DFT results

At the DFT-r2SCAN level, ordered LaRu2Si0.5Ge1.5N [Amm2, #38] shows a theoretical band gap of 0.00 eV. According to DFT-HSE06, Al2BaSiSe6 [P1, #1] has a theoretical band gap of 3.31 eV. At the SCAN0 level, Mg3Cd2ZnSe6 [P-4m2] shows a theoretical band gap of 3.49 eV. According to BEEF-vdW, Ba2SrLa4O9 [R3] has a theoretical band gap of 3.09 eV. According to B3PW91, cubic antiperovskite Ca3GeO [Pm-3m] (at 2 GPa) has a theoretical band gap of 0.82 eV. When Ca3GeO (Imma) is measured, the optical gap is 0.8 eV (from a Tauc plot for a direct gap, at room temperature, by diffuse reflectance, on a pressed powder). At the HSE03 level, V3Nb3Hf2S12 [P1, #1] shows a theoretical band gap of 1.16 eV. According to DFT-HSE06, spinel ZnGa2O4 [Fd-3m] (-1% uniaxial strain along [111]) has a theoretical band gap of 4.42 eV. At the DFT-r2SCAN level, Hg2CdSeTe2 [Cm] (on the lattice of Hg2ZnSeTe2) (remark: doubtful: the gap is so narrow that the bands may be crossed or inverted) shows a theoretical band gap of 0.04 eV. At the WC level, barium orthostannate (Ba2SnO4) [Pbam, #55] shows a theoretical band gap of 2.05 eV. At the DFT-r2SCAN level, AlKC2O6 [R-3, #148] shows a theoretical band gap of 5.46 eV. According to B3LYP, ordered Mg0.5Cd0.25Zn0.25O [P4mm, #99] (-4.5% biaxial strain parallel to (001)) has a theoretical band gap of 2.11 eV. At the DFT-PBEsol level, AlGa6AsSb6 [Imm2, #44] (-0.5% [100] uniaxial strain) shows a theoretical band gap of 0.16 eV. At the HSE12s level, SnNiNb [F-43m, #216] (under 3 GPa pressure) shows a theoretical band gap of 0.00 eV. At the DFT-HSE06 level, Hf2TaNbC4 [Pmm2] shows a theoretical band gap of 0.00 eV. According to DFT-HSE06, ZrBaN2 [I-42d, #122] has a theoretical band gap of 3.16 eV. Experiment gives ZrBaN2 (P4/nmm) a band gap of 1.97 eV (polycrystal, optical absorption edge). At the PBEsol+SOC level, PtCoBaP2 [I-4m2, #119] (keeping the BaCoNiP2 lattice) shows a theoretical band gap of 0.00 eV. According to DFT-r2SCAN, Ga2CuAgO4 [P-6m2, #187] has a theoretical band gap of 0.60 eV. At the SCAN level, copper selenophosphate (Cu3PSe4) [P-43m, #215] (+0.5% biaxial strain parallel to (001)) shows a theoretical band gap of 0.00 eV. As measured, unstrained Cu3PSe4 (Pmn21) has a band gap of 1.35 eV (optical band gap). At the GW (G0W0@r2SCAN) level, ordered GaInTe0.5S1.5Se [P1, #1] shows a theoretical band gap of 2.34 eV. At the DFT-HSE06 level, tungsten monohydride (WH) [P63/mmc, #194] (-1.5% biaxial strain parallel to (0001)) shows a theoretical band gap of 0.00 eV. At the HISS level, ordered Cd0.25Hg0.75S0.25Te0.75 [Amm2, #38] (-0.8% biaxial strain parallel to (001)) shows a theoretical band gap of 0.48 eV. At the vdW-DF3-opt2 level, Si3Ge2Sn [I-4m2] (-3.6% uniaxial strain along [001]) (remark: doubtful: the gap is so narrow that the bands may be crossed or inverted) shows a theoretical band gap of 0.03 eV. According to optB88-vdW, MgScRh4 [F-43m] has a theoretical band gap of 0.00 eV. According to DFT-HSE06, ordered Cs0.5Rb0.5KAuSb [Pm, #6] has a theoretical band gap of 1.59 eV. At the DFT-HSE06 level, PbSi3 [P3m1] (on the lattice of SnSi3) shows a theoretical band gap of 0.00 eV. At the DFT-HSE06 level, WHf2N3 [Immm, #71] (keeping the Hf2CrN3 lattice) shows a theoretical band gap of 0.00 eV. At the DFT-HSE06 level, chalcopyrite copper gallium selenide (under 2 GPa pressure) shows a theoretical band gap of 1.48 eV. In experiments on CuGaSe2 (chalcopyrite, I-42d) at ambient pressure, the band gap is 1.64 eV (direct). According to HISS, Au3In4 [R-3m] has a theoretical band gap of 0.00 eV. At the DFT-HSE06 level, Ba3As2Bi [P-62m] shows a theoretical band gap of 0.65 eV. According to HSEsol, AgS2 [Pa-3, #205] has a theoretical band gap of 0.00 eV. According to DFT-r2SCAN, WZrS4 [P2/m, #10] has a theoretical band gap of 0.00 eV. At the DFT-r2SCAN level, YWN3 [Ama2] shows a theoretical band gap of 1.77 eV.